Computed values

Within MACE-MPA-0 (machine-learned potential), IrCuAl₄ in C2/m is found to have a bulk modulus K of 151 GPa.
CsLiSnBr₄Cl₂ in C2 (-2% biaxial strain in the (001) plane) was studied in DD-RSH-CAM, where its calculated VBM–CBM gap equals 5.33 eV.
Hf₂PdAg₃ in P4mm was studied in r2SCAN+D3(BJ)+SOC, where its calculated VBM–CBM gap equals 0.00 eV.
Within SevenNet-0+D3(BJ) (machine-learned potential), SrGeP2 in I-42d (remark: doubtful: it relaxed to a cell whose proportions differ from the given one's by over 8%) is found to have a mean atomic volume of 22.7 A^3/atom.
Within PET-MAD-S 1.6 (machine-learned potential), NbW₂B₆ in R-3m is found to have a Debye temperature (elastic) of 565.2 K.
Zr₆Ti₄AgAu in I4/mmm was studied in PET-MAD-S 1.6 (machine-learned potential) (remark: without LO-TO splitting), where its highest Γ-point phonon frequency equals 210 1/cm.
GaAl₂As₂Sb in Imm2 (+1.2% biaxial strain in the (010) plane) was studied in GGA-PBEsol, where its calculated min. direct gap equals 1.008 eV.
In₅Ga₂P₅As₂ in R3m (+1.5% biaxial strain in the (0001) plane, other dimensions held) was studied in PET-MAD-S 1.6 (machine-learned potential), where its strain energy per atom equals 5.232 meV/atom and its avg. in-plane stress (+ = tension) equals 2.177 GPa.
Within GGA-PBEsol, LiCa4B3N6 in Im-3m is found to have a mean atomic volume of 12.5 A^3/atom. In experiments on it, the volume is 12.86 Å³/atom (diffraction).
dimolybdenum nitride (Mo₂N) in Pmmn was studied in MS-B86bl, where its mean atomic volume equals 12.0 A^3/atom. Experiment gives Mo2N (I41/amd) a volume of 11.76 Å³/atom (diffraction).
Within r²SCAN, Ca₂Ag₃In in Cm is found to have a density of electronic states g(E) within roughly 0.4 eV on either side of the Fermi level of 0.496 states/eV per atom and a largest normal-mode wavenumber at the simulation cell's Brillouin-zone center of 186.6 1/cm.
Ca₂H₃Br in P-3m1 was studied in BLYP, where its softest optical mode frequency at q = 0 (negative if unstable) equals 84.06 1/cm.
Within r2SCAN+D3(BJ), HfTeSe in C2/m (+0.75% biaxial strain in the (100) plane) is found to have a softest optical mode frequency at q = 0 (negative if unstable) of 55.92 1/cm.
Cd₂Pb₂ZnSe₅ in R3m (on the lattice of Cd2Hg2ZnSe5) was studied in PET-MAD-S 1.6 (machine-learned potential), where its softest optical mode frequency at q = 0 (negative if unstable) equals -40.16 1/cm.
Cd₂Al₂Se₅ in P-3m1 was studied in DFT-LDA, where its CBM effective mass equals 0.12 m_e.
Mg₃TiRh₄ in R-3m was studied in HSE, where its density of electronic states g(E) within roughly 0.2 eV on either side of the Fermi level equals 0.341 states/eV per atom.